Simulation summary

GFN1-xTB (tight binding) run on HfGeSi4N8 (space group I-4), -4.5% biaxial strain in the (001) plane finished: average volume per atom = 10.9 Å³ per atom
PET-OMat-S (machine-learned potential) run on alpha-Cr₂O₃, under an applied pressure of 10 GPa finished: average volume per atom = 9.8 Å³ per atom [experimental value: Cr2O3 (R-3c) at ambient pressure: volume = 9.64 Å³/atom (diffraction)]
PBE+U run on Li4Cr3ZnO8 (space group R-3m) finished: average volume per atom = 9.2 Å³ per atom
PBE run on cadmium gallium oxide Cd₃Ga₂O₆ (space group R3m), -1.5% [11-20] uniaxial strain finished: average volume per atom = 13.8 Å³ per atom
LDA run on GeSb₂S₄ (space group R3m), under an applied pressure of 6 GPa finished: average volume per atom = 19.6 Å³ per atom
PET-OMAD-S (machine-learned potential) run on barium hafnium zirconium oxide Ba₄HfZr₃O₁₂ (space group Im-3m), +1% isotropic strain within the (001) plane finished: average volume per atom = 14.8 Å³ per atom
r2SCAN run on rutile MgF₂ (space group P4₂/mnm) finished: average volume per atom = 10.7 Å³ per atom [experimental value: volume = 10.88 Å³/atom (diffraction)]
PBE run on magnesium zinc oxide MgZnO₂ (space group P3m1), +1.2% [0001] uniaxial strain finished: average volume per atom = 12.3 Å³ per atom
PBEsol run on sodium calcium tin oxide Na₂CaSnO₄ (space group C2/m), +1.6% isotropic strain within the (010) plane finished: average volume per atom = 13.1 Å³ per atom
PET-OMAD-S (machine-learned potential) run on Ga2Al2P3As (space group Cm), +1.5% uniaxial strain along [001] finished: average volume per atom = 21.0 Å³ per atom
PBE run on Mn3IrAl3Sn (space group P-6m2) finished: average volume per atom = 14.3 Å³ per atom
PET-MAD-S 1.6 (machine-learned potential) run on Ni2AuSn (space group Cmcm) finished: average volume per atom = 14.5 Å³ per atom
PBE run on barium palladium oxide Ba₄PdO₆ (space group R-3c), +2.4% isotropic strain within the (10-10) plane finished: average volume per atom = 18.3 Å³ per atom
CHGNet 0.3.0 (machine-learned potential) run on niobium selenide Nb₂Se₅ (space group I4/mmm), under an applied pressure of 2 GPa finished: average volume per atom = 39.9 Å³ per atom
PBE run on Rh3Co2Sn2P (space group Pbam) finished: average volume per atom = 14.8 Å³ per atom
MACE-MPA-0 (machine-learned potential) run on WMo₆ intermetallic (space group R-3), -1% isotropic strain within the (0001) plane finished: average volume per atom = 15.6 Å³ per atom
PBEsol run on MgMo4Al (space group C2/m), +1.2% biaxial strain in the (001) plane finished: average volume per atom = 16.1 Å³ per atom
PBEsol run on Ba₂NdSbO₆ (space group R-3) finished: average volume per atom = 15.5 Å³ per atom [experimental value: Ba2NdSbO6 (Fm-3m): volume = 15.59 Å³/atom (diffraction)]
AM05 run on cadmium copper oxide CdCuO₂ (space group P4/mmm) finished: average volume per atom = 11.3 Å³ per atom
BLYP run on lithium iron phosphide LiFeP (space group P4/nmm) finished: average volume per atom = 14.0 Å³ per atom
r2SCAN run on titanium carbide Ti₂C (space group Fd-3m), +1.5% isotropic strain within the (001) plane finished: average volume per atom = 13.5 Å³ per atom
PBEsol run on barium strontium hafnium oxide BaSrHf₂O₆ (space group P4/mmm) finished: average volume per atom = 14.2 Å³ per atom
PET-OMAD-S (machine-learned potential) run on titanium chromium aluminum carbide TiCr₃Al₂C₂ (space group P3m1) finished: average volume per atom = 11.4 Å³ per atom
PET-OMat-S (machine-learned potential) run on NbMoGe₂Si₂ (space group Pm), +1.5% isotropic strain within the (001) plane finished: average volume per atom = 16.2 Å³ per atom